tetragonal Ga₄BAs₅ (space group I4̄m2) | PET-OMat-S+D3(BJ) (machine-learned potential) | lowest optical-branch frequency at the BZ center (negative for an imaginary mode) 55.88 cm⁻¹
HfZrS3Se (space group Pm) | GLLB-SC (remark: doubtful) | m_e* 0.70 m_e
triclinic Ga₃AlIn₂P₆ (space group P1) | SCAN+rVV10 | average volume per atom 22 A^3/atom
A15 Mo₃Ge (space group Pm3̄n) | PET-OMAD-S (machine-learned potential) | v_L (polycrystal) 6.246 km/s | aggregate shear-wave velocity V_S 3.463 km/s | Debye temperature derived from elastic moduli 468.2 K [experiment: Debye temperature 510 K (polycrystal, calorimetric, low-temperature specific heat)]
monoclinic Sn₇C (space group Cm) | HSE06 | average volume per atom 29 A^3/atom
rhombohedral Sn₃TiS₆Se₂ (space group R3̄m) | PET-MAD-S 1.6 (machine-learned potential) | single-crystal elastic constant C44 26.87 GPa | Poisson's ratio (Hill) 0.258 | v_L (polycrystal) 4.296 km/s | aggregate shear-wave velocity V_S 2.453 km/s | Debye temperature derived from elastic moduli 282.4 K
rhombohedral GaAlBaB₂O₇ (space group R3), -1.2% [112̄0] uniaxial strain | HSE06+BSE | binding energy of the lowest Q = 0 exciton 1.339 eV | energy of the first bright exciton 4.809 eV | refractive index n at 589 nm with electron-hole interaction 1.672
cubic ZnLu (space group Pm3̄m), constrained to the ZrZn lattice | PBEsol | calculated band gap 0.0 eV
trigonal AgAuCl₆ (space group P312) | r2SCAN | a-axis lattice constant 6.125 Å | c lattice constant 5.840 Å | mass per unit volume 4.529 g/cm3 | mean NN distance 2.409 Å | shortest bond length from Cl to its first coordination sphere 2.379 Å | maximum distance from Cl to its first-shell neighbors 2.623 Å
tetragonal CoCu₂I₄ (space group I4̄2m) | MACE-MPA-0 (machine-learned potential) | bulk modulus 17 GPa
orthorhombic ordered Zn₀.₅Hg₀.₅S (space group Pmn2₁) | AM05 | heat of formation -0.4 eV per atom
monoclinic Sn₅GeSiC₃ (space group Cm) | PET-MAD-S 1.6 (machine-learned potential) | v_L (polycrystal) 5.007 km/s | aggregate shear-wave velocity V_S 2.816 km/s | Debye temperature derived from elastic moduli 343.8 K